Simulation summary

When CdI2-type MgBr2 ((0001) plane strained biaxially by +1%) is calculated with PBE+D3(BJ), the cell volume per atom is 26.7 Å³/atom.

When scheelite-type NaLaW2O8 in I-4, no. 82 is calculated with r²SCAN, the cell volume per atom is 13.8 Å³/atom.

We ran rev-vdW-DF2 on MgSnZnO3 in P4mm and found that its cell volume per atom is 16.3 Å³/atom.

We ran GGA-PBEsol on CrW2CN2 in Amm2, no. 38 (+0.5% uniaxial strain parallel to [100]) and found that its cell volume per atom is 9.5 Å³/atom.

When Hf2NbC2N in P3m1, no. 156 is calculated with PET-MAD-S 1.6 (machine-learned potential), the cell volume per atom is 11.9 Å³/atom.

When TiSnS4 in P3m1 (at 1.5 GPa) is calculated with LDA, the cell volume per atom is 19.3 Å³/atom.

We ran LDA on Sr2In2AlPb in P3m1, no. 156 (+1.2% uniaxial strain parallel to [1-100]) and found that its cell volume per atom is 28.0 Å³/atom.

We ran PBE+D3(BJ) on I-AuBr and found that its cell volume per atom is 28.0 Å³/atom. As measured, it has a volume of 27.85 Å³/atom (diffraction).

When dhcp Al in P63/mmc is calculated with r²SCAN, the cell volume per atom is 15.9 Å³/atom. Experiment gives Al (Fm-3m) a volume of 16.41 Å³/atom (diffraction).

We ran LDA on ZrGeO4 in Pmmn and found that its cell volume per atom is 10.2 Å³/atom. Experiment gives ZrGeO4 (I41/a) a volume of 10.41 Å³/atom (diffraction).

We ran PET-OMat-S (machine-learned potential) on ordered Si0.375Ge0.625 in P-43m, no. 215 and found that its cell volume per atom is 22.4 Å³/atom.

When ordered PbS0.5Se0.5 in P4/mmm, no. 123 is calculated with r²SCAN, the cell volume per atom is 28.1 Å³/atom.